## GaRh₆PaAs₃ in P6̄m2, No. 187
r2SCAN results
heat of formation: -0.7 eV atom⁻¹

## Hg₃Tl₂S₄ in C2/c, No. 15
r2SCAN+rVV10 results
magnetic moment per atom: 0.0 μB/atom

## ScB in R3̄m, No. 166
PBE results
density: 3.36 g/cm³
cohesive energy (E_coh): 5.80 eV atom⁻¹
electronic DOS g(E_F): 0.69 per eV per atom

## Ta₃Si in I4̄, No. 82
r2SCAN results
magnetic moment per atom: 0.0 μB/atom

## Fe₄RbCsO₈ in R3, No. 146
r2SCAN results
mean atomic volume: 16 A^3/atom

## Tc₂NiMgO₆ in R32, No. 155
r2SCAN+U results
maximum atomic magnetic moment μ_max: 1.66 Bohr magnetons
magnetisation μ_0M: 0.00 T
energy advantage of parallel spin alignment over the best alternative arrangement: -163 meV per magnetic atom

## Ca2CrO4 in Cmce, double counting: following, kelvin: 600
PBEsol+DMFT at 600 K, paramagnetic results
PM-phase electronic gap within DMFT: 0.0 eV
DMFT quasiparticle mass enhancement m*/m_b: 3.7
linear specific-heat coefficient γ (DMFT, per f.u.): 38.8 mJ/(mol K²)
maximum persistent local magnetic moment along one axis in the paramagnetic state (DMFT): 1.8 Bohr magnetons
largest instantaneous local magnetic moment along one axis from DMFT: 2.30 Bohr magnetons

## perovskite TcCaO₃
r2SCAN results
mean atomic volume: 12 A^3/atom
observed: volume 11.53 Å³/atom (4 K, diffraction)

## LTO NiLa₂O₄
PBE results
mean atomic volume: 14 A^3/atom
observed: volume 13.47 Å³/atom (diffraction)

## PSCl₃ in Pnma, No. 62
r2SCAN+D4 results
magnetic moment per atom: 0.0 μB/atom

## VCuF₈ in C2/m, No. 12
r2SCAN+U results
mean atomic volume: 14 A^3/atom

## Cs4BSe2I3 in C2/m
HSE06 results
calculated bandgap energy: 4.5 eV

## NiSr₂TeO₆ in I4/m, No. 87
r2SCAN+U results
mean atomic volume: 12 A^3/atom
observed: NiSr2TeO6 (C2/m): volume 12.34 Å³/atom (diffraction)

## Zr5Nb11N4 in P4mm
r2SCAN results
density: 7.98 g/cm³
ΔE vs. competing phases: 34 meV/atom
cohesive energy (E_coh): 6.67 eV atom⁻¹
electronic DOS g(E_F): 0.98 per eV per atom

## MnMgSe₂ in P222₁, No. 17
r2SCAN results
maximum atomic magnetic moment μ_max: 4.39 Bohr magnetons
magnetisation μ_0M: 0.00 T
energy advantage of parallel spin alignment over the best alternative arrangement: -89 meV per magnetic atom

## RuSi₂P₄ in Cm, No. 8
r2SCAN results
magnetic moment per atom: 0.0 μB/atom